Calculated properties

cyclohexasulfur (S), pressure: 1 GPa
functional: rev-vdW-DF2
volume: 21.3 Å³/atom
expt.: S (R-3) at ambient pressure: volume = 24.10 Å³/atom (diffraction)

Co₆Nb₄Ta₃ [R3̄m, no. 166]
functional: PET-OMat-S (machine-learned potential)
volume: 14.4 Å³/atom

Ni₅Ti [Cmmm, no. 65], biaxially strained by -0.75% in the (001) plane
functional: SevenNet-l3i5 (machine-learned potential)
volume: 11.3 Å³/atom

VBBiO [P4/nmm]
functional: r2SCAN meta-GGA
volume: 15.5 Å³/atom

Cl₆InPbY [P312, no. 149]
functional: DFT (PBEsol)
volume: 32.3 Å³/atom

Cr₂Ge₂Sc [I4/mmm, no. 139]
functional: HSE06 hybrid DFT
volume: 17.4 Å³/atom

Ag₂Al₆MoNi [Amm2, no. 38], pressure: 6 GPa
functional: HISS
volume: 14.3 Å³/atom

Al₆Ni₃Pt₂Ti [Amm2, no. 38]
functional: SevenNet-0 (machine-learned potential)
remark: doubtful: it relaxed to a cell whose proportions differ from the given one's by over 8%
volume: 13.6 Å³/atom